Relaxed structures from a DFT study of Ru on Bi's site in SrBi2Ta2O9 (Cmc21)

They can include metastable forms and reference structures, such as a clean host or a free molecule. Learned potentials proposed many of the starting structures, and made any amorphous part.

A periodic cell (Bi15O72RuSr8Ta16, charge +2, atomic moments summing to 2.8 μB), relaxed in r2SCAN with forces of up to 0.19 eV/Å left:
112
Lattice="0 0 -11.1166 0 11.1055 -5.5583 12.5713 -2.7764 0" pbc="T T T"
O 10.385 8.466 -15.569
O 1.683 8.372 -15.405
O 6.303 8.3 -15.087
O 12.53 3.929 -14.111
O 8.598 4.574 -14.12
O 3.921 7.317 -14.067
Ta 10.454 4.198 -14.001
Ta 2.059 6.96 -14.006
Sr 0.005 9.761 -13.996
Bi 7.527 6.728 -13.565
Bi 5.091 3.928 -13.501
Bi 4.929 9.473 -13.473
O 10.415 2.679 -12.771
O 10.479 8.206 -12.768
O 1.975 5.514 -12.684
O 1.73 2.779 -12.606
O 10.844 5.477 -12.585
O 1.667 8.303 -12.63
O 6.52 2.665 -12.472
O 6.283 5.46 -12.316
O 6.227 8.173 -12.314
O 4.024 3.986 -11.385
O 3.917 9.383 -11.414
O 8.607 6.595 -11.272
O 12.549 7.169 -11.281
Sr 12.567 -1.349 -11.194
O 8.441 1.248 -11.157
Ta 10.51 1.433 -11.208
O 12.443 1.593 -11.244
Ta 2.219 4.165 -11.224
Sr 0.013 6.94 -11.194
Ta 10.502 6.943 -11.215
Ta 2.057 9.727 -11.228
Ru 6.586 1.393 -11.01
Bi 7.707 4.521 -10.745
Bi 5.018 7.009 -10.743
Bi 7.668 -1.59 -10.647
O 10.413 2.935 -9.988
O 10.491 8.448 -9.991
O 2.113 0.055 -9.893
O 2.087 5.628 -9.922
O 10.707 0.105 -9.807
O 1.777 2.839 -9.838
O 10.863 5.635 -9.815
O 1.693 8.38 -9.846
O 6.41 0.008 -9.724
O 6.481 2.724 -9.698
O 6.287 5.627 -9.562
O 6.245 8.372 -9.544
O 12.502 -1.575 -8.578
O 8.566 -1.16 -8.513
O 12.536 3.931 -8.506
O 8.618 4.629 -8.54
O 3.929 7.408 -8.455
Ta 10.486 -1.383 -8.428
Ta 2.162 1.43 -8.442
Sr 12.565 1.39 -8.437
Ta 10.478 4.193 -8.426
Ta 2.075 6.986 -8.427
Sr 12.566 6.994 -8.409
O 3.954 1.768 -8.212
Bi 5.019 3.839 -7.968
Bi 7.533 6.725 -7.935
Bi 4.991 9.468 -7.909
Bi 7.668 1.094 -7.815
O 10.396 2.67 -7.215
O 2.078 5.513 -7.151
O 10.402 8.223 -7.228
O 1.993 -0.033 -7.141
O 1.611 2.756 -7.07
O 1.638 8.314 -7.064
O 10.811 -0.065 -7.035
O 10.85 5.497 -7.023
O 6.255 -0.158 -6.8
O 6.363 2.641 -6.794
O 6.225 5.45 -6.747
O 6.295 8.241 -6.702
O 3.939 3.775 -5.896
O 3.917 9.276 -5.806
O 8.6 0.987 -5.732
O 12.537 1.657 -5.735
Ta 2.082 4.148 -5.689
O 8.58 6.625 -5.729
Ta 10.468 6.948 -5.661
O 12.541 7.23 -5.718
Ta 2.095 9.735 -5.654
Sr 0 1.389 -5.641
Ta 10.491 1.398 -5.649
Sr 12.565 4.182 -5.634
Bi 5.008 1.502 -5.276
Bi 7.5 -1.419 -5.249
Bi 7.549 4.336 -5.206
Bi 4.988 7.017 -5.202
O 2.056 0.066 -4.35
O 10.395 2.892 -4.427
O 2.124 5.596 -4.366
O 1.695 2.826 -4.294
O 10.844 5.645 -4.261
O 10.865 0.099 -4.248
O 6.267 0.029 -4.105
O 6.339 2.769 -4.068
O 6.23 5.575 -3.977
O 8.594 -1.034 -3.137
O 3.954 1.762 -3.04
O 12.529 -1.552 -2.889
Ta 10.459 -1.374 -2.889
Bi 7.654 1.133 -2.868
Ta 2.123 1.425 -2.874
Sr 0.002 4.175 -2.853
O 2.096 -0.04 -1.586
O 10.663 -0.053 -1.45
O 6.492 -0.001 -1.293

A periodic cell (Bi35O162RuSr18Ta36, charge +5), relaxed in r2SCAN with forces of up to 0.10 eV/Å left:
252
Lattice="12.5713 8.3291 0 12.5713 -8.3291 0 0 0 -16.6749" pbc="T T T"
O 4.377 1.724 -16.65
Ru 6.029 1.512 -16.622
Bi 7.697 -1.447 -16.265
Bi 17.536 -1.147 -16.293
Bi 20.102 1.536 -16.254
Bi 17.633 4.31 -16.313
Bi 7.612 4.571 -16.34
O 10.411 -2.689 -15.562
O 14.844 -2.726 -15.538
O 2.106 0.048 -15.478
O 22.98 0.065 -15.533
O 14.692 2.835 -15.501
O 10.515 2.856 -15.537
O 10.864 -5.469 -15.426
O 14.42 -5.473 -15.406
O 14.288 0.022 -15.408
O 6.358 0.118 -15.425
O 10.854 0.061 -15.412
O 10.907 5.604 -15.413
O 14.266 5.593 -15.415
O 6.591 2.646 -15.331
O 18.81 -2.684 -15.166
O 6.361 -2.707 -15.118
O 18.851 0.095 -15.092
O 18.82 2.848 -15.078
O 8.631 4.549 -14.286
O 12.56 -1.678 -14.162
O 8.613 -1.046 -14.19
O 12.532 -7.129 -14.136
O 16.531 -0.998 -14.094
O 21.194 1.777 -14.145
O 12.561 3.919 -14.071
O 16.527 4.567 -14.088
Ta 10.496 -6.946 -14.017
Ta 10.519 -1.393 -14.017
Ta 14.689 -1.382 -14.014
Ta 2.195 1.398 -13.997
Sr 12.573 1.396 -14.021
Ta 10.504 4.168 -14.03
Ta 14.67 4.178 -14.013
Sr 12.595 6.976 -13.99
Sr 12.543 -4.205 -13.936
O 3.985 1.744 -13.76
Bi 7.552 -4.383 -13.507
Bi 20.06 -1.566 -13.488
Bi 17.582 1.224 -13.51
Bi 17.522 -4.447 -13.353
Bi 4.953 -1.645 -13.443
Bi 7.622 1.124 -13.371
O 14.657 -2.862 -12.755
O 10.407 2.699 -12.76
O 10.468 -2.868 -12.748
O 2.029 -0.078 -12.726
O 23.048 -0.073 -12.733
O 14.674 2.695 -12.732
O 10.835 -5.603 -12.614
O 14.22 -5.608 -12.63
O 10.867 -0.076 -12.645
O 14.251 -0.066 -12.63
O 10.83 5.496 -12.631
O 14.257 5.493 -12.63
O 6.27 -2.925 -12.309
O 18.807 -2.893 -12.295
O 6.28 -0.167 -12.339
O 18.849 -0.1 -12.314
O 6.378 2.659 -12.308
O 18.842 2.656 -12.302
O 16.518 -4.525 -11.415
O 3.937 -1.77 -11.413
O 8.628 0.976 -11.428
O 8.591 -4.532 -11.289
O 12.583 -3.93 -11.29
O 21.163 -1.75 -11.331
O 16.52 1.006 -11.305
O 12.525 1.627 -11.324
O 12.565 7.141 -11.276
Sr 12.564 -6.974 -11.219
Ta 10.434 -4.197 -11.218
Ta 14.608 -4.19 -11.234
Sr 12.565 -1.411 -11.193
Ta 10.524 1.385 -11.228
Ta 14.685 1.359 -11.236
Sr 12.571 4.165 -11.205
Ta 10.446 6.911 -11.232
Ta 14.634 6.922 -11.232
Bi 20.112 1.505 -10.75
Bi 7.536 -1.33 -10.709
Bi 17.583 -1.259 -10.743
Bi 5.031 1.483 -10.703
Bi 7.553 4.31 -10.717
Bi 17.596 4.253 -10.742
O 10.453 -2.7 -9.965
O 14.694 -2.72 -9.956
O 23.025 0.062 -9.953
O 10.413 2.84 -9.963
O 14.657 2.825 -9.95
O 14.251 0.037 -9.852
O 2.126 0.053 -9.95
O 10.868 -5.507 -9.839
O 14.305 -5.516 -9.846
O 10.833 0.052 -9.844
O 10.837 5.587 -9.843
O 14.299 5.585 -9.842
O 6.296 0.062 -9.564
O 6.272 -2.731 -9.547
O 18.832 -2.712 -9.53
O 18.875 0.049 -9.548
O 6.302 2.847 -9.546
O 18.833 2.812 -9.544
O 3.973 1.722 -8.572
O 12.581 -7.185 -8.515
O 12.563 -1.642 -8.523
O 8.608 -1.047 -8.538
O 16.52 -1.01 -8.544
Ta 23.041 1.382 -8.454
O 21.188 1.768 -8.536
O 12.558 3.914 -8.524
O 8.608 4.527 -8.519
O 16.525 4.513 -8.515
Sr 12.579 -4.177 -8.419
Ta 10.472 -1.397 -8.449
Ta 14.671 -1.387 -8.448
Ta 2.11 1.379 -8.448
Sr 12.579 1.381 -8.415
Ta 10.465 4.164 -8.439
Ta 14.669 4.156 -8.448
Sr 12.564 6.933 -8.435
Bi 7.554 -4.4 -7.981
Bi 17.632 -4.362 -7.973
Bi 4.98 -1.614 -7.974
Bi 20.114 -1.558 -8.015
Bi 7.555 1.163 -7.97
Bi 17.583 1.2 -8.014
O 10.456 -2.866 -7.173
O 14.695 -2.858 -7.154
O 2.125 -0.08 -7.165
O 23.007 -0.086 -7.165
O 10.46 2.678 -7.166
O 14.689 2.684 -7.162
O 10.869 -5.619 -7.063
O 14.322 -5.611 -7.057
O 10.864 -0.063 -7.058
O 14.271 -0.065 -7.063
O 10.854 5.49 -7.057
O 14.267 5.491 -7.068
O 6.276 -2.899 -6.769
O 18.877 -2.882 -6.795
O 6.285 -0.156 -6.801
O 18.875 -0.088 -6.798
O 6.323 2.658 -6.777
O 18.817 2.676 -6.767
O 8.606 -4.561 -5.776
O 3.95 -1.788 -5.778
O 16.525 0.932 -5.768
O 12.566 7.172 -5.761
Sr 12.58 -6.957 -5.651
Ta 10.464 -4.207 -5.689
Ta 14.691 -4.2 -5.664
O 12.568 -3.961 -5.731
O 21.196 -1.82 -5.7
Sr 12.588 -1.428 -5.665
O 8.626 0.978 -5.685
Ta 10.478 1.348 -5.665
Ta 14.665 1.364 -5.658
O 12.602 1.61 -5.715
Sr 12.572 4.137 -5.661
Ta 10.488 6.918 -5.665
Ta 14.665 6.908 -5.677
O 16.551 -4.557 -5.643
Bi 7.516 -1.357 -5.315
Bi 17.549 -1.149 -5.282
Bi 17.572 4.277 -5.26
Bi 7.637 4.365 -5.324
Bi 5.037 1.514 -5.233
Bi 20.105 1.532 -5.221
O 10.467 -2.732 -4.387
O 14.633 -2.738 -4.365
O 2.073 0.046 -4.372
O 23.064 0.06 -4.372
O 10.483 2.825 -4.388
O 14.773 2.837 -4.382
O 10.851 -5.525 -4.287
O 14.258 -5.528 -4.275
O 10.905 0.018 -4.276
O 14.278 0.013 -4.271
O 10.918 5.582 -4.29
O 14.268 5.585 -4.296
O 6.335 0.042 -4.079
O 6.281 -2.755 -4.03
O 18.817 -2.785 -4.044
O 18.882 0.02 -4.012
O 6.382 2.81 -4.023
O 18.805 2.817 -4.011
O 3.976 1.742 -3.115
Sr 12.544 -4.194 -2.96
O 16.553 -1.07 -3.032
O 8.625 -1 -3.022
O 21.18 1.763 -3.006
O 12.625 3.888 -2.965
O 8.636 4.557 -3.042
O 12.569 -7.126 -2.871
O 12.559 -1.663 -2.868
Ta 10.512 -1.416 -2.902
Ta 14.714 -1.39 -2.892
Ta 2.152 1.391 -2.9
Sr 12.566 1.375 -2.863
Ta 23.031 1.395 -2.888
Ta 10.46 4.184 -2.905
Ta 14.631 4.174 -2.883
O 16.519 4.664 -2.941
Sr 12.594 6.979 -2.893
Bi 17.739 -4.232 -2.769
Bi 7.758 1.055 -2.787
Bi 7.493 -4.39 -2.501
Bi 4.953 -1.723 -2.451
Bi 20.091 -1.519 -2.499
Bi 17.592 1.196 -2.386
O 10.43 -2.873 -1.611
O 14.845 -2.89 -1.593
O 2.117 -0.07 -1.603
O 22.962 -0.084 -1.612
O 10.469 2.708 -1.623
O 14.746 2.702 -1.611
O 10.835 -5.572 -1.482
O 14.415 -5.566 -1.472
O 14.317 -0.079 -1.509
O 10.788 -0.044 -1.508
O 10.906 5.496 -1.526
O 14.249 5.519 -1.504
O 18.842 -2.915 -1.329
O 6.392 0.158 -1.256
O 6.326 -2.842 -1.232
O 18.882 -0.121 -1.219
O 6.601 2.715 -1.205
O 18.811 2.695 -1.219
O 3.964 -1.813 -0.263
O 12.607 -3.858 -0.158
O 21.204 -1.903 -0.227
O 16.541 0.982 -0.212
O 12.612 1.579 -0.212
O 12.541 7.211 -0.193
Sr 12.594 -6.965 -0.098
O 8.501 -4.48 -0.121
Ta 10.314 -4.201 -0.115
Ta 14.422 -4.122 -0.125
Ta 2.148 -1.399 -0.112
Sr 12.517 -1.285 -0.111
O 8.557 1.088 -0.135
Ta 10.392 1.382 -0.122
Ta 14.663 1.376 -0.115
Sr 12.576 4.122 -0.108
Ta 10.555 6.923 -0.123

A periodic cell (Bi15O72RuSr8Ta16, charge +5), relaxed in r2SCAN with forces of up to 0.24 eV/Å left:
112
Lattice="0 0 -11.1166 0 11.1055 -5.5583 12.5713 -2.7764 0" pbc="T T T"
O 10.538 8.365 -15.495
O 1.683 8.324 -15.424
O 6.334 8.48 -15.045
O 8.636 4.412 -14.121
O 3.963 7.43 -14.113
Ta 10.51 4.17 -14.008
O 0.056 6.674 -14.011
Ta 2.114 6.943 -14.003
Sr 0.005 9.69 -14.019
Bi 5.117 3.882 -13.461
Bi 7.509 6.772 -13.481
Bi 4.976 9.524 -13.4
O 2.325 5.411 -12.754
O 10.52 2.671 -12.732
O 10.427 8.264 -12.741
O 1.742 2.708 -12.636
O 10.853 5.506 -12.637
O 1.723 8.259 -12.623
O 6.307 5.371 -12.276
O 6.274 8.173 -12.299
O 6.281 2.42 -12.247
O 4.571 0.639 -11.622
O 8.61 0.96 -11.479
Sr 0.005 1.329 -11.259
Ta 10.415 1.344 -11.259
O 0.13 4.429 -11.277
O 8.633 6.518 -11.261
O 3.982 9.307 -11.339
O 0.017 9.971 -11.34
O 4.017 3.3 -11.202
Ta 2.029 4.15 -11.248
Sr 12.559 4.175 -11.238
Ta 10.509 6.947 -11.231
Ta 2.103 9.694 -11.238
Bi 7.699 4.5 -10.685
Bi 5.024 7.084 -10.729
Bi 7.525 -1.192 -10.615
Ru 5.083 1.87 -10.583
O 1.995 0.002 -9.975
O 10.458 2.805 -9.967
O 2.315 5.589 -9.979
O 10.9 0.011 -9.886
O 1.718 2.798 -9.859
O 10.906 5.578 -9.872
O 1.726 8.358 -9.872
O 10.455 8.396 -9.935
O 6.278 0.409 -9.796
O 6.25 2.924 -9.642
O 6.316 5.67 -9.493
O 6.257 8.436 -9.519
O 3.978 1.67 -9.102
O 8.586 -1.025 -8.663
O 8.642 4.558 -8.561
O 0.057 6.641 -8.578
Ta 10.444 -1.386 -8.481
O 0.062 1.162 -8.464
Ta 2.02 1.343 -8.499
Ta 10.485 4.166 -8.47
Ta 2.063 6.917 -8.462
O 3.961 7.432 -8.497
Sr 0.01 9.719 -8.451
Sr 0.001 4.135 -8.433
Bi 4.836 9.378 -7.981
Bi 7.535 6.892 -7.919
Bi 7.573 1.28 -7.803
Bi 5.016 4.167 -7.767
O 2.243 -0.11 -7.234
O 10.497 2.696 -7.186
O 2.208 5.438 -7.213
O 10.426 8.27 -7.166
O 10.825 -0.064 -7.106
O 1.913 2.676 -7.104
O 10.878 5.484 -7.09
O 1.667 8.23 -7.09
O 6.291 2.73 -6.78
O 6.31 -0.092 -6.733
O 6.244 5.587 -6.721
O 6.312 8.401 -6.748
O 0.064 4.336 -5.828
O 12.556 7.128 -5.791
O 3.907 9.19 -5.801
O 8.626 1.07 -5.736
Sr 0.029 1.397 -5.667
Ta 10.514 1.37 -5.684
O 4.032 3.825 -5.726
Ta 2.13 4.141 -5.663
O 8.616 6.56 -5.73
Sr 0.005 6.899 -5.658
Ta 10.494 6.909 -5.692
Ta 2.064 9.66 -5.691
Bi 5.021 1.574 -5.094
Bi 7.598 4.468 -5.132
Bi 4.994 7.191 -5.097
Bi 7.546 -1.181 -5.046
O 2.135 0.067 -4.428
O 10.568 2.8 -4.385
O 2.131 5.607 -4.4
O 10.908 0.025 -4.326
O 1.726 2.799 -4.319
O 10.874 5.551 -4.304
O 6.365 2.885 -3.91
O 6.235 5.629 -3.89
O 6.345 0.188 -3.816
O 3.956 1.828 -3.068
O 8.664 -0.845 -2.965
O 0.019 1.149 -2.962
Ta 10.508 -1.361 -2.889
Ta 2.108 1.376 -2.895
Sr 0.028 4.158 -2.916
Bi 7.742 1.448 -2.602
O 2.119 -0.14 -1.671
O 10.959 -0.031 -1.517

A periodic cell (Bi35O162RuSr18Ta36, charge +4, atomic moments summing to 0.9 μB), relaxed in r2SCAN with forces of up to 0.14 eV/Å left:
252
Lattice="12.5713 8.3291 0 12.5713 -8.3291 0 0 0 -16.6749" pbc="T T T"
Ru 5.868 1.443 -16.608
Bi 7.67 4.511 -16.355
Bi 7.655 -1.416 -16.277
Bi 17.562 -1.186 -16.28
Bi 20.084 1.533 -16.262
Bi 17.607 4.316 -16.291
O 10.424 -2.695 -15.551
O 14.833 -2.722 -15.535
O 2.093 0.043 -15.467
O 22.994 0.071 -15.523
O 14.701 2.838 -15.502
O 10.488 2.864 -15.524
O 10.861 -5.472 -15.424
O 14.409 -5.474 -15.399
O 14.284 0.031 -15.401
O 6.342 0.126 -15.358
O 10.846 0.065 -15.401
O 6.397 2.658 -15.353
O 10.874 5.606 -15.405
O 14.261 5.592 -15.406
O 18.853 -2.699 -15.176
O 6.335 -2.697 -15.114
O 18.85 0.088 -15.089
O 18.811 2.846 -15.076
O 12.566 -1.669 -14.153
O 8.61 -1.058 -14.18
O 8.623 4.55 -14.176
O 12.535 -7.133 -14.125
O 16.53 -1.009 -14.093
O 21.193 1.781 -14.133
O 12.569 3.919 -14.074
O 16.519 4.572 -14.096
Ta 10.489 -6.941 -14.012
Ta 10.5 -1.392 -14.015
Ta 14.681 -1.38 -14.011
Ta 2.169 1.399 -13.989
Sr 12.569 1.399 -14.014
Ta 10.481 4.174 -14.01
Ta 14.657 4.175 -14.008
Sr 12.581 6.971 -13.99
Sr 12.531 -4.195 -13.937
O 3.956 1.759 -13.743
Bi 7.544 -4.387 -13.505
Bi 20.07 -1.598 -13.5
Bi 17.581 1.21 -13.501
Bi 17.526 -4.46 -13.384
Bi 4.959 -1.631 -13.444
Bi 7.637 1.15 -13.395
O 14.652 -2.865 -12.755
O 10.468 -2.867 -12.742
O 2.023 -0.081 -12.722
O 23.043 -0.075 -12.73
O 10.43 2.694 -12.748
O 14.681 2.691 -12.731
O 10.84 -5.604 -12.61
O 14.198 -5.607 -12.62
O 10.869 -0.075 -12.638
O 14.256 -0.068 -12.626
O 10.858 5.499 -12.621
O 14.256 5.492 -12.621
O 6.27 -2.917 -12.307
O 18.8 -2.893 -12.296
O 6.292 -0.15 -12.348
O 18.853 -0.107 -12.309
O 6.368 2.658 -12.316
O 18.836 2.656 -12.298
O 16.508 -4.535 -11.432
O 3.935 -1.765 -11.4
O 8.631 0.981 -11.407
O 8.591 -4.539 -11.302
O 12.575 -3.925 -11.281
O 21.172 -1.769 -11.33
O 16.516 0.997 -11.31
O 12.538 1.621 -11.321
O 12.563 7.151 -11.267
Sr 12.557 -6.972 -11.212
Ta 10.435 -4.194 -11.218
Ta 14.609 -4.19 -11.233
Sr 12.565 -1.41 -11.194
Ta 10.514 1.379 -11.222
Ta 14.677 1.361 -11.231
Sr 12.571 4.159 -11.201
Ta 10.451 6.913 -11.228
Ta 14.634 6.922 -11.227
Bi 7.54 -1.304 -10.715
Bi 17.587 -1.254 -10.749
Bi 5.033 1.489 -10.715
Bi 20.104 1.51 -10.747
Bi 7.546 4.32 -10.727
Bi 17.594 4.268 -10.734
O 10.443 -2.703 -9.962
O 14.698 -2.715 -9.957
O 23.015 0.064 -9.951
O 10.428 2.838 -9.956
O 14.665 2.829 -9.951
O 2.123 0.056 -9.947
O 10.863 -5.507 -9.838
O 14.3 -5.515 -9.844
O 10.849 0.046 -9.841
O 14.252 0.038 -9.847
O 10.842 5.587 -9.839
O 14.293 5.586 -9.839
O 6.285 0.06 -9.563
O 6.294 2.851 -9.556
O 6.28 -2.724 -9.546
O 18.833 -2.704 -9.534
O 18.869 0.055 -9.544
O 18.828 2.819 -9.542
O 3.967 1.733 -8.565
O 12.573 -7.184 -8.521
O 12.563 -1.648 -8.524
O 8.612 -1.036 -8.545
O 16.518 -1.007 -8.539
O 21.183 1.768 -8.536
O 12.564 3.914 -8.52
O 8.608 4.53 -8.52
O 16.523 4.518 -8.522
Sr 12.576 -4.176 -8.418
Ta 10.472 -1.393 -8.446
Ta 14.671 -1.386 -8.447
Ta 2.107 1.381 -8.446
Sr 12.577 1.384 -8.413
Ta 23.036 1.386 -8.45
Ta 10.461 4.167 -8.438
Ta 14.666 4.158 -8.444
Sr 12.563 6.936 -8.432
Bi 7.546 -4.393 -7.977
Bi 17.622 -4.364 -7.972
Bi 4.992 -1.607 -7.975
Bi 20.109 -1.558 -8.004
Bi 7.557 1.171 -7.969
Bi 17.578 1.194 -8.001
O 10.451 -2.865 -7.172
O 14.691 -2.861 -7.162
O 2.116 -0.081 -7.166
O 23.008 -0.083 -7.166
O 10.461 2.682 -7.166
O 14.691 2.682 -7.164
O 10.865 -5.615 -7.062
O 14.302 -5.612 -7.059
O 10.87 -0.063 -7.058
O 14.266 -0.066 -7.061
O 10.856 5.491 -7.055
O 14.266 5.491 -7.064
O 6.276 -2.896 -6.768
O 18.862 -2.873 -6.791
O 6.283 -0.145 -6.795
O 18.872 -0.088 -6.789
O 6.322 2.668 -6.779
O 18.815 2.674 -6.765
O 8.603 -4.56 -5.771
O 3.945 -1.785 -5.773
O 16.52 0.936 -5.765
O 12.561 7.175 -5.756
Sr 12.574 -6.955 -5.65
O 16.542 -4.563 -5.684
Ta 10.457 -4.199 -5.684
Ta 14.684 -4.198 -5.668
O 12.566 -3.952 -5.728
O 21.192 -1.808 -5.718
Sr 12.583 -1.423 -5.658
O 8.626 0.977 -5.72
Ta 10.474 1.354 -5.666
Ta 14.665 1.362 -5.657
O 12.594 1.613 -5.718
Sr 12.571 4.139 -5.657
Ta 10.482 6.922 -5.665
Ta 14.662 6.911 -5.673
Bi 7.517 -1.327 -5.279
Bi 17.557 -1.165 -5.26
Bi 17.572 4.291 -5.253
Bi 7.618 4.365 -5.311
Bi 5.032 1.513 -5.23
Bi 20.095 1.531 -5.213
O 10.462 -2.727 -4.382
O 14.647 -2.733 -4.371
O 2.07 0.05 -4.374
O 23.053 0.062 -4.37
O 10.47 2.828 -4.386
O 14.754 2.838 -4.384
O 10.849 -5.522 -4.287
O 14.259 -5.521 -4.277
O 10.898 0.023 -4.274
O 14.274 0.019 -4.268
O 10.905 5.588 -4.286
O 14.261 5.589 -4.29
O 6.327 0.062 -4.053
O 18.81 -2.783 -4.031
O 6.272 -2.746 -4.023
O 18.874 0.033 -4.007
O 6.372 2.822 -4.027
O 18.802 2.825 -4.009
O 3.966 1.743 -3.116
Sr 12.537 -4.187 -2.96
O 16.543 -1.052 -3.02
O 8.618 -0.992 -2.995
O 21.178 1.769 -2.986
O 12.61 3.894 -2.968
O 8.632 4.554 -3.026
O 12.571 -7.122 -2.888
Ta 10.458 -6.927 -2.889
O 12.567 -1.662 -2.876
Ta 10.494 -1.403 -2.896
Ta 14.703 -1.388 -2.888
Ta 2.14 1.39 -2.9
Sr 12.569 1.379 -2.856
Ta 10.463 4.183 -2.901
Ta 14.625 4.174 -2.881
O 16.509 4.652 -2.937
Sr 12.581 6.978 -2.882
Bi 17.74 -4.254 -2.724
Bi 7.708 1.095 -2.699
Bi 7.482 -4.391 -2.486
Bi 20.103 -1.536 -2.46
Bi 4.932 -1.724 -2.44
Bi 17.583 1.182 -2.383
O 10.431 -2.866 -1.602
O 14.838 -2.889 -1.594
O 2.103 -0.073 -1.604
O 23.003 -0.07 -1.609
O 10.472 2.711 -1.615
O 14.724 2.699 -1.611
O 10.842 -5.568 -1.482
O 14.405 -5.57 -1.469
O 14.305 -0.077 -1.501
O 10.802 -0.041 -1.502
O 10.892 5.497 -1.515
O 14.236 5.508 -1.501
O 18.856 -2.937 -1.315
O 6.426 2.633 -1.259
O 6.31 -2.846 -1.224
O 18.875 -0.126 -1.208
O 6.368 0.083 -1.204
O 18.808 2.68 -1.215
O 3.937 -1.824 -0.266
O 12.596 -3.854 -0.159
O 21.196 -1.833 -0.243
O 16.53 0.977 -0.212
O 8.568 1.082 -0.169
O 12.596 1.59 -0.192
O 12.546 7.193 -0.179
Sr 12.573 -6.976 -0.096
O 8.5 -4.484 -0.128
Ta 10.314 -4.199 -0.114
Ta 14.409 -4.122 -0.122
Ta 2.114 -1.397 -0.104
Sr 12.513 -1.285 -0.103
Ta 10.399 1.388 -0.115
Ta 14.663 1.376 -0.112
Sr 12.567 4.13 -0.093
Ta 10.519 6.929 -0.119
O 4.214 1.541 -0.002

A periodic cell (Bi15O72RuSr8Ta16, charge +3, atomic moments summing to 1.8 μB), relaxed in r2SCAN with forces of up to 0.18 eV/Å left:
112
Lattice="0 0 -11.1166 0 11.1055 -5.5583 12.5713 -2.7764 0" pbc="T T T"
Bi 7.723 9.352 -16.569
O 10.528 8.41 -15.499
O 1.688 8.352 -15.408
O 6.282 8.516 -15.187
O 3.956 7.372 -14.093
Ta 10.477 4.172 -13.97
O 8.627 4.567 -14.03
O 0.018 6.684 -14.034
Ta 2.084 6.962 -13.993
Sr 0.007 9.743 -14.009
Bi 5.044 4.008 -13.573
Bi 7.561 6.742 -13.491
Bi 4.958 9.461 -13.422
O 10.442 2.684 -12.723
O 2.203 5.467 -12.718
O 10.405 8.254 -12.735
O 1.702 2.735 -12.632
O 10.896 5.508 -12.615
O 1.7 8.298 -12.626
O 6.308 5.398 -12.32
O 6.275 8.18 -12.302
O 6.062 2.585 -12.193
O 8.604 0.947 -11.3
O 0.019 4.455 -11.327
O 8.636 6.463 -11.301
O 3.967 9.298 -11.347
O 0.009 9.983 -11.317
Sr 12.555 -1.445 -11.217
Ta 10.411 1.349 -11.218
O 3.906 3.608 -11.185
Ta 1.926 4.175 -11.222
Sr 12.566 4.199 -11.199
Ta 10.514 6.952 -11.235
Ta 2.108 9.722 -11.232
O 4.729 0.568 -10.837
Bi 7.691 4.439 -10.77
Bi 5.023 7.072 -10.691
Ru 4.972 2.229 -10.575
O 10.459 2.842 -9.965
O 2.039 0.024 -9.924
O 1.581 2.815 -9.868
O 2.118 5.609 -9.944
O 1.72 8.375 -9.853
O 10.441 8.404 -9.95
O 10.92 0.049 -9.845
O 10.89 5.612 -9.847
O 6.303 5.584 -9.551
O 6.349 2.741 -9.53
O 6.31 8.372 -9.505
O 3.901 1.971 -8.838
O 8.598 -0.991 -8.615
O 8.629 4.544 -8.617
Ta 10.422 -1.353 -8.457
Ta 2.067 1.41 -8.483
O 12.554 3.923 -8.516
Ta 10.498 4.166 -8.459
O 3.964 7.296 -8.518
O 0.041 1.16 -8.437
Sr 12.561 1.395 -8.399
Ta 2.105 6.964 -8.437
Sr 0.008 9.725 -8.426
Bi 7.583 6.68 -8.002
Bi 5.013 9.501 -7.899
Bi 7.688 1.217 -7.729
Bi 5.027 4.043 -7.742
O 2.231 -0.048 -7.176
O 10.423 2.692 -7.187
O 2.113 5.482 -7.166
O 10.465 8.277 -7.162
O 10.836 -0.045 -7.066
O 1.78 2.74 -7.065
O 10.798 5.5 -7.053
O 1.666 8.275 -7.08
O 6.296 -0.122 -6.815
O 6.313 8.111 -6.757
O 6.361 2.692 -6.685
O 6.339 5.443 -6.711
O 8.62 1.035 -5.784
O 12.562 1.634 -5.762
O 12.564 7.138 -5.761
O 3.909 9.158 -5.818
Sr 0.021 1.399 -5.679
O 3.992 3.853 -5.733
Ta 2.109 4.159 -5.659
O 8.594 6.748 -5.699
Ta 10.494 6.916 -5.654
Ta 2.102 9.697 -5.669
Ta 10.53 1.395 -5.65
Sr 0.002 6.953 -5.644
Bi 7.524 -1.265 -5.112
Bi 5.036 1.519 -5.088
Bi 7.566 4.336 -5.091
Bi 4.964 7.103 -5.142
O 2.12 0.067 -4.39
O 10.471 2.855 -4.384
O 2.111 5.62 -4.377
O 10.886 0.054 -4.296
O 1.697 2.826 -4.301
O 10.854 5.586 -4.277
O 6.265 0.077 -3.965
O 6.292 2.911 -3.924
O 6.256 5.643 -3.922
O 3.945 1.785 -3.051
O 8.655 -0.945 -2.998
O 0.004 1.152 -2.974
Ta 10.511 -1.374 -2.886
Ta 2.103 1.398 -2.882
Sr 0 4.173 -2.889
Bi 7.532 1.086 -2.237
O 2.114 -0.083 -1.613
O 10.9 -0.035 -1.5
O 6.501 -0.434 -1.197
